Computed values

Compound, Space group, experimental value, Theory, Remark, Result
Mo1 N3 Zr4, "P6₃/mmc, hexagonal", -, PBEsol, -, volume 14 Å³ per atom
Pd6BBi2, Fm-3m, -, HSE06, -, volume 16 Å³ per atom
Fe3 Ga1, "Immm, orthorhombic", Fe3 Ga1 (Pm-3m): volume = 12.67 Å³/atom (diffraction), CHGNet 0.3.0 (machine-learned potential), -, volume 12 Å³ per atom
Mg2 Mn1 N3, "P1̄, triclinic", -, PBEsol, -, net moment 0.0 μB per atom
Ta2MoS2Se4, P3m1, -, HSE06+D3(BJ), doubtful: it includes the strain energy of another functional's geometry, energy of formation -0.9 eV per atom
O2 Sn1, "Pbca, orthorhombic", O2 Sn1 (P42/mnm): volume = 11.91 Å³/atom (diffraction), r2SCAN, -, volume 13 Å³ per atom
cementite-type Cr₃C, -, -, HSE06, -, energy of formation 0.7 eV per atom
Al10 Au3 Cu2 Pt1, "Amm2, orthorhombic", -, PBEsol, -, volume 16 Å³ per atom